Relaxed structures from a DFT study of interstitial Mg in BN (F-43m)

They can include metastable forms and reference structures, such as a clean host or a free molecule. Learned potentials proposed many of the starting structures, and made any amorphous part.

A periodic cell (B64MgN64, charge +2), relaxed in r2SCAN with forces of up to 0.32 eV/Å left:
129
Lattice="-7.2194 0 7.2194 0 7.2194 7.2194 -7.2194 7.2194 0" pbc="T T T"
B -0.006 0.006 0.008
B -1.8 1.799 0.008
B -3.591 3.591 0.037
B -5.434 5.434 0.036
B -1.801 0.005 1.803
B -3.604 1.806 1.808
B -0.005 1.801 1.802
B -5.415 3.611 1.815
B -1.806 3.604 1.808
B -7.22 5.421 1.808
B -3.611 5.414 1.815
B -5.422 7.219 1.808
N -2.708 2.708 2.707
N -4.512 4.513 2.707
N -6.318 6.318 2.707
N -8.123 8.123 2.706
B -3.594 0.036 3.594
B -5.415 1.815 3.611
B -1.807 1.807 3.606
B -7.21 3.612 3.612
B -3.611 3.611 3.611
B -0.036 3.594 3.594
B -8.991 5.432 3.594
B -5.414 5.414 3.611
B -1.815 5.414 3.612
B -7.219 7.219 3.605
B -3.611 7.21 3.611
B -5.432 8.99 3.593
N -4.513 2.708 4.511
N -6.317 4.513 4.512
N -2.709 4.513 4.511
N -8.116 6.323 4.512
N -4.512 6.316 4.512
N -9.923 8.129 4.512
N -6.322 8.116 4.512
N -8.129 9.923 4.511
B -5.434 0.036 5.433
B -7.219 1.808 5.423
B -3.611 1.814 5.415
B -8.989 3.591 5.436
B -5.415 3.611 5.415
B -1.814 3.612 5.415
B -7.211 5.414 5.415
B -3.611 5.414 5.416
B -0.036 5.434 5.434
B -8.998 7.247 5.408
B -5.414 7.211 5.414
B -1.807 7.219 5.423
B -7.246 8.999 5.407
B -3.59 8.989 5.434
B -10.684 5.55 5.565
B -5.554 10.691 5.563
N -6.317 2.708 6.317
N -8.115 4.512 6.323
N -4.513 4.513 6.315
N -6.318 6.318 6.315
N -2.708 6.318 6.317
N -11.733 8.13 6.322
N -8.122 8.123 6.316
N -4.512 8.116 6.321
N -9.928 9.928 6.316
N -8.13 11.733 6.323
N -9.871 6.372 6.372
N -6.372 9.873 6.371
B -5.421 1.807 7.22
B -7.218 3.604 7.219
B -3.611 3.611 7.211
B -8.997 5.406 7.249
B -5.414 5.415 7.211
B -1.808 5.421 7.221
B -10.839 7.247 7.247
B -7.217 7.217 7.215
B -3.604 7.219 7.219
B -9.029 9.029 7.216
B -5.406 8.998 7.248
B -7.248 10.839 7.248
N -8.122 2.706 8.122
N -9.921 4.512 8.129
N -6.324 4.513 8.113
N -11.732 6.323 8.128
N -8.123 6.319 8.12
N -4.513 6.324 8.114
N -13.538 8.123 8.122
N -9.927 8.122 8.12
N -6.319 8.123 8.12
N -2.706 8.122 8.122
N -11.732 9.922 8.114
N -8.123 9.927 8.12
N -4.512 9.922 8.129
N -9.923 11.732 8.115
N -6.323 11.733 8.128
N -8.123 13.538 8.122
B -5.433 3.594 8.99
B -7.249 5.408 8.996
B -3.595 5.432 8.991
B -9.029 7.216 9.028
B -5.408 7.249 8.996
B -10.838 8.996 8.996
B -7.217 9.029 9.028
B -8.998 10.838 8.997
N -11.736 11.733 9.848
N -8.129 4.514 9.92
N -9.927 6.317 9.926
N -6.377 6.377 9.867
N -11.731 8.116 9.92
N -8.123 8.123 9.924
N -4.514 8.129 9.92
N -13.537 9.927 9.927
N -9.87 9.87 9.87
N -6.318 9.928 9.926
N -8.116 11.731 9.921
N -9.927 13.537 9.927
B -5.566 5.565 10.685
B -10.684 10.674 10.694
B -7.249 7.25 10.838
B -8.996 8.996 10.839
N -8.13 6.324 11.731
N -9.921 8.114 11.731
N -6.324 8.131 11.731
N -11.725 9.851 11.729
N -8.115 9.922 11.731
N -13.615 11.736 11.731
Mg -11.734 11.737 11.725
N -9.85 11.729 11.736
N -11.737 13.618 11.73
N -8.122 8.122 13.537
N -9.925 9.925 13.538
N -13.539 13.539 13.538
N -11.731 11.731 13.612

A periodic cell (B64MgN64), relaxed in r2SCAN with forces of up to 0.53 eV/Å left:
129
Lattice="-7.2194 0 7.2194 0 7.2194 7.2194 -7.2194 7.2194 0" pbc="T T T"
B -3.6 3.597 0.008
B -5.41 5.397 0.014
B -1.797 3.599 1.812
B -5.396 3.651 1.768
B -7.212 5.404 1.81
B -7.222 9.006 1.821
N -2.697 2.697 2.707
N -4.47 4.553 2.679
N -6.31 6.337 2.683
N -8.124 8.105 2.716
B -3.546 3.656 3.608
B -1.801 5.401 3.625
B -5.374 5.506 3.566
B -7.216 7.213 3.613
B -3.592 7.213 3.622
B -9.023 9.015 3.615
B -5.409 9.009 3.621
B -7.217 10.815 3.621
B -5.839 3.291 4.085
N -6.265 4.658 4.423
N -2.683 4.519 4.517
N -8.118 6.305 4.515
N -4.489 6.328 4.514
N -9.931 8.108 4.505
N -6.312 8.108 4.519
N -8.118 9.91 4.522
N -4.418 2.847 4.552
B -10.829 5.405 5.422
B -7.204 5.409 5.415
B -3.61 5.397 5.419
B -9.019 7.206 5.42
B -5.405 7.211 5.425
B -1.814 7.187 5.439
B -10.821 9.009 5.437
B -7.213 9.008 5.426
B -3.609 9.008 5.431
B -9.018 10.812 5.423
B -5.409 10.813 5.427
B -7.226 12.599 5.438
B -5.38 3.473 5.627
N -8.1 4.486 6.311
N -9.916 6.306 6.319
N -6.306 6.302 6.324
N -2.713 6.283 6.326
N -11.743 8.106 6.326
N -8.114 8.107 6.326
N -4.508 8.105 6.331
N -9.92 9.905 6.33
N -6.312 9.911 6.328
N -8.123 11.699 6.333
N -6.332 2.645 6.429
N -4.519 4.488 6.352
B -9.006 5.4 7.22
B -5.409 5.386 7.229
B -10.82 7.207 7.223
B -7.207 7.206 7.232
B -3.599 7.19 7.22
B -9.014 9.005 7.233
B -5.404 9.014 7.234
B -1.801 8.996 7.233
B -10.82 10.804 7.247
B -7.211 10.811 7.232
B -9.024 12.606 7.23
B -7.23 14.409 7.241
B -7.225 3.588 7.265
B -12.64 8.981 7.278
N -8.126 2.692 8.142
N -9.907 4.506 8.117
N -6.315 4.496 8.141
N -11.718 6.314 8.118
N -8.108 6.307 8.128
N -4.505 6.253 8.092
N -13.54 8.091 8.144
N -9.915 8.108 8.13
N -6.298 8.111 8.143
N -2.67 8.1 8.095
N -11.726 9.903 8.144
N -8.113 9.906 8.138
N -4.499 9.915 8.127
N -9.922 11.699 8.129
N -6.307 11.735 8.115
N -8.12 13.505 8.133
B -10.795 5.43 9.009
B -7.211 5.404 9.041
B -12.627 7.215 9.022
B -9.008 7.208 9.037
B -5.355 7.159 8.989
B -10.824 9.005 9.039
B -7.217 9.011 9.049
B -3.564 8.977 8.993
B -12.633 10.809 9.044
B -9.036 10.807 9.029
B -10.819 12.597 9.028
B -9.012 14.411 9.024
N -4.305 7.924 9.729
N -8.115 4.5 9.936
N -9.908 6.316 9.929
N -6.306 6.303 9.944
N -11.723 8.109 9.936
N -13.536 9.908 9.939
N -9.929 9.905 9.936
N -6.338 10.069 9.882
N -11.728 11.71 9.937
N -8.151 11.722 9.932
N -9.884 13.475 9.931
N -8.112 8.109 9.957
Mg -5.382 8.709 10.845
B -10.829 10.811 10.842
B -7.398 10.766 10.815
B -12.633 12.615 10.841
B -9.023 12.612 10.837
B -10.779 14.377 10.782
B -7.255 7.162 10.902
B -9.052 8.993 10.854
N -8.154 6.258 11.748
N -9.929 8.098 11.748
N -11.728 9.91 11.742
N -13.535 11.711 11.745
N -9.931 11.719 11.744
N -11.736 13.521 11.732
N -8.194 9.891 11.757
N -6.503 7.923 11.937
B -7.244 8.982 12.68
B -9.049 10.808 12.655
B -12.688 14.376 12.691
N -11.724 11.718 13.544
N -8.158 8.096 13.581
N -9.93 9.91 13.553
N -13.538 13.475 13.587

A periodic cell (B64MgN64), relaxed in r2SCAN with forces of up to 0.39 eV/Å left:
129
Lattice="-7.2194 0 7.2194 0 7.2194 7.2194 -7.2194 7.2194 0" pbc="T T T"
B -3.594 1.814 1.814
B -5.406 3.618 1.81
B -7.189 5.437 1.827
B -8.967 7.269 1.829
B -7.222 9.015 1.81
N -2.693 2.715 2.71
N -4.503 4.524 2.706
N -6.294 6.336 2.721
N -8.096 8.152 2.727
B -7.203 3.621 3.618
B -3.612 3.604 3.596
B -5.406 5.421 3.613
B -7.199 7.236 3.625
B -9.029 9.035 3.649
B -5.393 9.019 3.63
B -7.224 10.84 3.639
B -8.969 5.437 3.657
B -10.802 7.278 3.668
N -4.557 2.71 4.411
N -6.327 4.52 4.503
N -2.696 4.511 4.514
N -8.098 6.34 4.537
N -4.499 6.329 4.512
N -9.916 8.143 4.53
N -6.296 8.136 4.521
N -8.1 9.944 4.525
B -9.013 3.611 5.416
B -5.44 3.571 5.356
B -10.814 5.424 5.421
B -7.223 5.422 5.401
B -3.589 5.417 5.394
B -5.394 7.243 5.407
B -1.797 7.216 5.419
B -9.029 7.26 5.424
B -7.206 9.042 5.43
B -8.988 10.847 5.442
B -3.807 1.921 5.531
N -4.56 4.509 6.198
N -6.358 2.688 6.294
N -8.112 4.519 6.315
N -9.914 6.322 6.32
N -2.697 6.315 6.331
N -6.331 6.351 6.298
N -11.78 8.022 6.317
N -8.101 8.139 6.331
N -4.497 8.132 6.32
N -9.772 9.939 6.324
N -6.3 9.941 6.326
N -8.091 11.76 6.334
B -3.936 3.052 6.665
B -5.509 5.492 7.135
B -5.44 1.749 7.179
B -9.012 1.807 7.22
B -10.818 3.617 7.225
B -7.233 3.588 7.197
B -12.625 5.422 7.228
B -9.017 5.422 7.219
B -14.423 7.229 7.228
B -10.832 7.207 7.212
B -7.224 7.249 7.226
B -3.581 7.24 7.217
B -5.402 9.038 7.227
B -8.991 9.053 7.234
B -7.204 10.847 7.237
B -8.958 12.673 7.266
Mg -4.17 4.39 7.998
N -8.113 2.711 8.125
N -9.915 4.519 8.123
N -6.314 4.508 8.113
N -11.72 6.318 8.131
N -8.11 6.323 8.121
N -4.481 6.348 8.126
N -13.548 8.116 8.128
N -9.915 8.127 8.116
N -6.303 8.127 8.125
N -2.685 8.132 8.131
N -11.779 9.812 8.116
N -8.093 9.946 8.148
N -4.498 9.933 8.127
N -6.301 11.746 8.133
N -8.066 13.59 8.138
N -9.694 11.917 8.305
B -9.017 3.614 9.03
B -10.823 5.42 9.03
B -7.221 5.428 9.035
B -12.624 7.225 9.028
B -9.018 7.227 9.025
B -5.401 7.233 9.035
B -10.809 9.005 9.024
B -7.209 9.04 9.029
B -12.729 10.75 9.102
B -8.96 10.876 9.062
B -10.613 12.792 9.184
N -8.11 4.517 9.929
N -9.917 6.322 9.927
N -6.303 6.315 9.922
N -11.716 8.125 9.935
N -8.114 8.125 9.922
N -4.498 8.121 9.922
N -9.915 9.94 9.92
N -6.316 9.93 9.918
N -13.551 9.913 9.96
N -11.701 11.738 9.956
N -8.067 11.749 9.978
N -9.854 13.637 10.023
B -9.018 5.418 10.836
B -10.816 7.223 10.833
B -7.217 7.222 10.83
B -9.015 9.029 10.824
B -5.418 9.021 10.794
B -10.799 10.826 10.847
B -12.621 12.647 10.842
N -8.116 6.318 11.731
N -9.916 8.127 11.732
N -6.32 8.113 11.719
N -11.714 9.933 11.737
N -8.121 9.928 11.724
N -13.522 11.739 11.736
N -9.905 11.741 11.738
N -11.718 13.535 11.729
B -10.812 9.03 12.639
B -7.235 9.013 12.622
B -12.619 10.838 12.645
B -14.431 12.642 12.648
B -12.64 14.404 12.63
N -8.121 8.118 13.533
N -9.914 9.932 13.539
N -11.718 11.739 13.54
N -13.536 13.529 13.537
